Relaxed structures from a DFT study of V on In's site in InAs (F-43m); neutral

They can include metastable forms, forms that only their symmetry keeps from distorting, and reference structures, such as a clean host or a free molecule. Many lattices were held, and may come from another functional.

A supercell with the defect (32 As, 31 In and 1 V atoms, net moment 2 μB), relaxed in r2SCAN:
64
Lattice="0 12.2627 0 -12.2627 0 0 0 0 12.2627" pbc="T T T"
V 0 0 0
In -9.222 3.038 0.006
In -6.131 6.129 0
In 0 6.128 0
In -3.039 9.222 0.006
In -6.131 12.26 0
As -10.817 1.445 1.446
As -1.445 10.816 1.446
As -4.596 1.53 1.531
As -7.675 4.586 1.528
As -1.531 4.594 1.532
As -10.732 7.666 1.531
As -4.587 7.674 1.528
As -7.667 10.73 1.531
In -9.223 0.005 3.04
In -12.257 3.038 3.04
In -0.006 9.222 3.04
In -3.04 12.256 3.04
In -6.131 3.062 3.064
In -9.199 6.13 3.063
In -3.063 6.13 3.064
In -6.132 9.197 3.063
As -7.675 1.526 4.588
As -1.531 1.529 4.596
As -10.734 4.586 4.588
As -4.598 4.596 4.598
As -7.664 7.663 4.598
As -1.528 7.674 4.588
As -10.731 10.73 4.595
As -4.587 10.733 4.587
In -9.199 3.062 6.132
In -3.063 3.062 6.131
In -6.131 6.129 6.132
In 0.001 6.13 6.131
In -9.2 9.198 6.131
In -3.063 9.197 6.132
In -6.131 12.26 6.132
In 0 12.26 6.131
As -10.732 1.529 7.667
As -4.587 1.526 7.675
As -7.664 4.596 7.665
As -1.528 4.586 7.675
As -10.735 7.674 7.676
As -4.598 7.663 7.665
As -7.676 10.733 7.676
As -1.531 10.73 7.668
In -3.039 0.005 9.223
In -0.006 3.039 9.223
In -6.131 3.061 9.199
In -9.199 6.13 9.199
In -3.063 6.13 9.2
In -12.257 9.222 9.223
In -6.131 9.197 9.2
In -9.223 12.256 9.223
As -7.667 1.529 10.732
As -10.731 4.594 10.731
As -4.587 4.586 10.734
As -7.675 7.674 10.736
As -1.53 7.665 10.732
As -4.595 10.73 10.731
As -1.445 1.445 10.817
As -10.817 10.816 10.818
In -3.04 3.038 12.257
In -9.223 9.222 12.257

A supercell with the defect (108 As, 107 In and 1 V atoms, net moment 2 μB), relaxed in r2SCAN:
216
Lattice="0 18.3941 0 -18.3941 0 0 0 0 18.3941" pbc="T T T"
In -12.267 0 0
In -6.127 0 0
V 0 0 0
In -15.358 3.036 0.006
In -9.197 3.063 0
In -12.273 6.121 0
In -6.121 6.121 0
In 0 6.127 0
In -15.331 9.197 0
In -9.197 9.197 0
In -3.063 9.197 0
In -12.273 12.274 0
In -6.121 12.274 0
In 0 12.267 0
In -9.197 15.331 0
In -3.036 15.359 0.006
As -16.952 1.443 1.443
As -1.443 16.951 1.443
As -10.731 1.532 1.532
As -4.594 1.531 1.531
As -13.814 4.58 1.528
As -7.662 4.596 1.532
As -1.531 4.593 1.531
As -16.862 7.663 1.532
As -10.735 7.659 1.53
As -4.596 7.662 1.532
As -13.798 10.732 1.532
As -7.659 10.735 1.53
As -1.532 10.731 1.532
As -16.863 13.8 1.531
As -10.732 13.798 1.532
As -4.58 13.814 1.528
As -13.801 16.863 1.531
As -7.663 16.862 1.532
In -15.358 0.006 3.036
In -18.388 3.036 3.036
In -0.006 15.359 3.036
In -3.036 18.388 3.036
In -9.197 0 3.063
In -12.268 3.062 3.062
In -6.127 3.064 3.064
In -15.332 6.126 3.062
In -9.197 6.129 3.063
In -3.064 6.127 3.064
In -12.265 9.197 3.063
In -6.129 9.198 3.063
In 0 9.197 3.063
In -15.33 12.267 3.064
In -9.197 12.265 3.063
In -3.062 12.269 3.062
In -12.267 15.33 3.064
In -6.126 15.332 3.062
As -13.814 1.527 4.58
As -7.662 1.532 4.596
As -1.531 1.531 4.594
As -16.867 4.58 4.58
As -10.733 4.595 4.595
As -4.598 4.598 4.598
As -13.799 7.661 4.595
As -7.664 7.664 4.597
As -1.532 7.662 4.596
As -16.862 10.732 4.596
As -10.73 10.73 4.597
As -4.595 10.733 4.595
As -13.796 13.796 4.598
As -7.661 13.799 4.595
As -1.528 13.814 4.58
As -16.863 16.863 4.594
As -10.732 16.862 4.596
As -4.58 16.867 4.58
In -12.273 0 6.121
In -6.121 0 6.121
In 0 0 6.127
In -15.332 3.062 6.126
In -9.197 3.063 6.129
In -3.064 3.064 6.127
In -12.264 6.13 6.129
In -6.131 6.131 6.131
In 0 6.121 6.121
In -15.331 9.197 6.129
In -9.197 9.197 6.13
In -3.063 9.198 6.129
In -12.263 12.263 6.131
In -6.129 12.265 6.129
In 0 12.274 6.121
In -15.33 15.33 6.127
In -9.197 15.331 6.129
In -3.062 15.332 6.126
As -16.862 1.532 7.663
As -10.735 1.529 7.659
As -4.596 1.532 7.662
As -13.799 4.595 7.661
As -7.664 4.596 7.664
As -1.532 4.596 7.662
As -16.865 7.659 7.659
As -10.731 7.663 7.663
As -4.596 7.664 7.664
As -13.798 10.73 7.664
As -7.663 10.731 7.663
As -1.53 10.735 7.659
As -16.862 13.798 7.662
As -10.73 13.798 7.664
As -4.595 13.799 7.661
As -13.798 16.862 7.662
As -7.659 16.864 7.659
As -1.532 16.862 7.663
In -15.331 0 9.197
In -9.197 0 9.197
In -3.063 0 9.197
In -12.265 3.063 9.196
In -6.129 3.063 9.197
In 0 3.063 9.197
In -15.331 6.129 9.196
In -9.197 6.131 9.197
In -3.063 6.129 9.197
In -12.264 9.197 9.197
In -6.13 9.197 9.197
In 0 9.197 9.197
In -15.331 12.265 9.197
In -9.197 12.264 9.197
In -3.063 12.265 9.196
In -12.265 15.331 9.197
In -6.129 15.331 9.196
In 0 15.331 9.197
As -13.798 1.532 10.732
As -7.659 1.529 10.735
As -1.532 1.532 10.731
As -16.862 4.596 10.732
As -10.73 4.596 10.73
As -4.595 4.595 10.733
As -13.798 7.664 10.73
As -7.663 7.663 10.731
As -1.53 7.659 10.735
As -16.865 10.735 10.735
As -10.731 10.731 10.731
As -4.596 10.73 10.73
As -13.799 13.799 10.733
As -7.664 13.798 10.73
As -1.532 13.798 10.732
As -16.862 16.862 10.731
As -10.735 16.864 10.735
As -4.596 16.862 10.732
In -12.273 0 12.273
In -6.121 0 12.273
In 0 0 12.267
In -15.33 3.064 12.267
In -9.197 3.063 12.265
In -3.062 3.062 12.268
In -12.263 6.131 12.263
In -6.129 6.13 12.264
In 0 6.121 12.273
In -15.331 9.198 12.265
In -9.197 9.197 12.264
In -3.063 9.197 12.265
In -12.264 12.265 12.264
In -6.131 12.263 12.263
In 0 12.274 12.273
In -15.332 15.332 12.268
In -9.197 15.331 12.265
In -3.064 15.33 12.267
As -16.863 1.531 13.801
As -10.732 1.532 13.798
As -4.58 1.527 13.814
As -13.796 4.598 13.796
As -7.661 4.595 13.799
As -1.528 4.58 13.814
As -16.862 7.662 13.798
As -10.73 7.664 13.798
As -4.595 7.661 13.799
As -13.799 10.733 13.799
As -7.664 10.73 13.798
As -1.532 10.732 13.798
As -16.867 13.814 13.814
As -10.733 13.799 13.799
As -4.598 13.796 13.796
As -13.814 16.867 13.814
As -7.662 16.862 13.798
As -1.531 16.863 13.801
In -9.197 0 15.331
In -12.267 3.064 15.33
In -6.126 3.062 15.332
In -15.33 6.127 15.33
In -9.197 6.129 15.331
In -3.062 6.126 15.332
In -12.265 9.198 15.331
In -6.129 9.197 15.331
In 0 9.197 15.331
In -15.332 12.269 15.332
In -9.197 12.265 15.331
In -3.064 12.267 15.33
In -12.268 15.332 15.332
In -6.127 15.33 15.33
In -3.036 0.006 15.358
In -0.006 3.036 15.358
In -18.388 15.359 15.358
In -15.358 18.388 15.358
As -13.801 1.531 16.863
As -7.663 1.532 16.862
As -16.863 4.593 16.863
As -10.732 4.596 16.862
As -4.58 4.58 16.867
As -13.798 7.662 16.862
As -7.659 7.659 16.865
As -1.532 7.663 16.862
As -16.862 10.731 16.862
As -10.735 10.735 16.865
As -4.596 10.732 16.862
As -13.814 13.814 16.867
As -7.662 13.798 16.862
As -1.531 13.8 16.863
As -10.731 16.862 16.862
As -4.594 16.863 16.863
As -1.443 1.443 16.952
As -16.952 16.951 16.952
In -3.036 3.036 18.388
In -15.358 15.359 18.388

A supercell with the defect (32 As, 31 In and 1 V atoms, net moment 2 μB), relaxed in HSE06 with r2SCAN's correction to the forces for the k-mesh:
64
Lattice="0 12.2189 0 -12.2189 0 0 0 0 12.2189" pbc="T T T"
V -0.002 0 0.003
In -9.186 3.033 0.005
In 0 6.108 0.001
In -3.033 9.186 0.005
In -6.109 12.217 0
As -10.764 1.455 1.451
As -4.579 1.526 1.526
As -7.645 4.574 1.521
As -1.525 4.58 1.526
As -10.694 7.64 1.526
As -4.572 7.647 1.522
As -7.639 10.694 1.525
As -1.454 10.766 1.454
In -9.187 0.005 3.033
In -12.216 3.032 3.034
In -0.009 9.185 3.035
In -3.034 12.213 3.034
In -6.111 3.052 3.052
In -9.167 6.109 3.052
In -3.054 6.109 3.054
In -6.111 9.165 3.052
As -7.646 1.524 4.572
As -1.525 1.525 4.579
As -10.694 4.573 4.571
As -4.581 4.581 4.581
As -7.637 7.637 4.581
As -1.523 7.646 4.573
As -10.693 10.693 4.577
As -4.572 10.695 4.572
In -6.11 -0.001 6.11
In -9.167 3.052 6.111
In -3.052 3.052 6.11
In -12.217 6.109 6.11
In -6.11 6.108 6.11
In -9.167 9.167 6.109
In -3.054 9.165 6.111
In 0 12.217 6.11
As -10.693 1.526 7.639
As -4.571 1.524 7.645
As -7.637 4.582 7.637
As -1.521 4.574 7.645
As -10.695 7.649 7.646
As -4.582 7.637 7.638
As -7.646 10.697 7.645
As -1.526 10.694 7.639
In -3.033 0.005 9.187
In -0.005 3.033 9.186
In -6.11 3.052 9.167
In -9.167 6.11 9.167
In -3.052 6.109 9.167
In -12.216 9.187 9.187
In -6.111 9.166 9.167
In -9.187 12.214 9.187
As -7.638 1.526 10.692
As -10.691 4.58 10.692
As -4.571 4.573 10.694
As -7.647 7.649 10.696
As -1.525 7.64 10.693
As -4.578 10.693 10.692
As -1.452 1.455 10.765
As -10.766 10.769 10.766
In -3.033 3.032 12.216
In -6.109 6.109 12.217
In -9.189 9.186 12.217

A supercell with the defect (32 As, 31 In and 1 V atoms, net moment 2 μB), relaxed in PBEsol with r2SCAN's correction to the forces for the k-mesh:
64
Lattice="0 12.2452 0 -12.2452 0 0 0 0 12.2452" pbc="T T T"
V -0.002 0 0.002
In -9.216 3.029 0.009
In -6.122 6.124 0.001
In 0 6.121 0
In -3.03 9.215 0.004
In -6.123 12.243 -0.001
As -10.823 1.424 1.422
As -1.422 10.824 1.421
As -4.589 1.53 1.527
As -7.665 4.58 1.524
As -1.528 4.59 1.528
As -10.716 7.657 1.528
As -4.576 7.669 1.524
As -7.656 10.717 1.528
In -9.215 0.008 3.029
In -12.239 3.03 3.03
In -0.007 9.214 3.031
In -3.031 12.24 3.03
In -6.124 3.058 3.06
In -9.187 6.122 3.06
In -3.06 6.122 3.061
In -6.124 9.185 3.06
As -7.666 1.525 4.579
As -1.528 1.53 4.587
As -10.72 4.579 4.579
As -4.591 4.592 4.592
As -7.653 7.653 4.591
As -1.524 7.667 4.578
As -10.715 10.717 4.586
As -4.578 10.721 4.578
In -6.123 -0.001 6.123
In 0 -0.001 6.122
In -9.187 3.058 6.125
In -3.06 3.058 6.123
In -6.123 6.122 6.123
In 0 6.123 6.123
In -9.187 9.186 6.123
In -3.061 9.184 6.123
As -10.717 1.528 7.657
As -4.579 1.526 7.666
As -7.653 4.592 7.653
As -1.524 4.579 7.666
As -10.719 7.668 7.667
As -4.592 7.653 7.654
As -7.667 10.721 7.667
As -1.528 10.717 7.654
In -3.028 0.008 9.215
In -0.009 3.029 9.216
In -6.125 3.058 9.188
In -9.186 6.121 9.186
In -3.06 6.122 9.187
In -12.239 9.218 9.215
In -6.123 9.185 9.188
In -9.217 12.237 9.216
As -7.657 1.528 10.717
As -10.715 4.588 10.716
As -4.579 4.579 10.72
As -7.667 7.667 10.721
As -1.527 7.657 10.715
As -4.586 10.718 10.714
As -1.422 1.423 10.823
As -10.824 10.824 10.824
In -3.03 3.03 12.239
In -9.217 9.216 12.239
